BiSbTe3 (P2/m), nanosheet, 1L by HSE06@PBE => electron affinity 4.03 eV
TiZr2Pb3O9 (P3m1) by PBE => mean electronic relative permittivity 6.415, long-wavelength refractive index (mean over directions) 2.533, birefringence (extraordinary less ordinary index) -0.103
Sn2Si6Ge5C3 (C2) by PBEsol (remark: doubtful: it includes the strain energy of another functional's geometry) => energy of mixing from SnSi3Ge4 and SnSi3C4 in the Amm2 structure 373.4 meV/atom
WMg(100) (Cmmm), 10.1-Å-thick slab by PBE => work function 3.57 eV
beta-Sn3N4(0001), 5.2-Å-thick slab by PBE+D3(BJ) => ionization potential 5.59 eV [observed: Sn3N4 (Fd-3m): ionisation energy = 5.9 eV (film)]
ordered InGa0.5Al0.5O3 (Cm), neutral Al-on-In antisite (Al_In) (6-fold site), vs. pure elements, 30 atoms/cell by PET-MAD-S 1.6 (machine-learned potential) => formation energy -3.31 eV
H2MnO2, nanosheet by PBEsol => electron affinity 1.63 eV
NiIrGe2 (Pmn2_1) by MACE-MPA-0 (machine-learned potential) => volume 14.9 Å³ per atom
Al2AgTi(110) (P4/mmm), 6.1-Å-thick slab by PBE => density of states within about 0.2 eV of the Fermi level 0.900 states/eV per atom
ordered In0.75Ga0.25Se0.75S0.25 (P3m1), P-for-Se substitution (P_Se) (site 2 of 3), substitution level 1/12 by PBE+D3(BJ) (remark: doubtful: the moment doesn't fit the electron count, so bands are partly filled on this k-mesh) => net spin moment of the cell 0.555 μB, largest spin moment on one atom 0.066 μB
GaAlO3 (R3) by PBEsol => lattice constant a 4.943 Å, lattice constant c 13.51 Å, density 5.045 g/cm³, mean distance to the nearest neighbour 1.882 Å, mean distance from Ga to its 3 nearest neighbours 1.930 Å
Bi-I(11-20), 11.5-Å-thick slab by LDA => surface energy 0.53 J/m² [observed: Bi (phase not stated): mean surface energy = 0.521 J/m² (512 K, in vacuum or argon)]